GaAl$_4$InP$_3$Sb$_3$ [Pm, monoclinic] was studied in TM (remark: doubtful: the cell isn't fully relaxed), where its V/N equals 25.0 A^3/atom.

TiTa$_2$W$_2$Mo$_4$ [C2/m, monoclinic] was studied in r2SCAN, where its V/N equals 16.2 A^3/atom.

InBiS2 [Cm] was studied in r²SCAN+rVV10, where its V/N equals 26.8 A^3/atom.

Within HSE06, Pb4S3Se [P21/m] is found to have a V/N of 27.3 A^3/atom.

BaCaCuO3 [C2/m] was studied in r2SCAN, where its V/N equals 14.6 A^3/atom.

HfTaNb [P3m1, trigonal] was studied in r2SCAN, where its V/N equals 19.3 A^3/atom.

Measurements on Sc2Te3 (Fddd) find a volume of 29.41 Å³/atom (298 K, diffraction). Sc2Te3 [R-3] was studied in SevenNet-l3i5 (machine-learned potential), where its V/N equals 30.6 A^3/atom.

Nb$_4$Pd$_9$Pt$_3$ [Cm, monoclinic] was studied in PET-OMat-S (machine-learned potential), where its V/N equals 15.7 A^3/atom.

ordered In$_{0.3}$Ga$_{0.3}$Al$_{0.4}$P$_{0.6}$Sb$_{0.4}$ [Cm, monoclinic] was studied in PBEsol, where its V/N equals 25.1 A^3/atom.

In the lab, CaF2 (Fm-3m) shows a volume of 13.58 Å³/atom (diffraction). Within r2SCAN, fluorite calcium fluoride is found to have a V/N of 13.5 A^3/atom.

Pt$_3$Au$_2$Cu$_4$ [C2/m, monoclinic] was studied in EAM (force field), where its V/N equals 13.6 A^3/atom.

Within r2SCAN, La6PtSe5 [C2/m] is found to have a V/N of 28.6 A^3/atom.

Within PBEsol, RuFeIr$_3$ [C2/m, monoclinic] is found to have a V/N of 13.3 A^3/atom.

Within r2SCAN, YPd4Sb2 [P42/mnm] is found to have a V/N of 19.2 A^3/atom.

Within LDA, ordered PbMg$_{0.5}$Cd$_{0.5}$SnSe$_3$ [C2, monoclinic] is found to have a V/N of 25.3 A^3/atom.

niobium sesquioxide [C2/c, monoclinic] was studied in SevenNet-l3i5 (machine-learned potential), where its V/N equals 11.6 A^3/atom.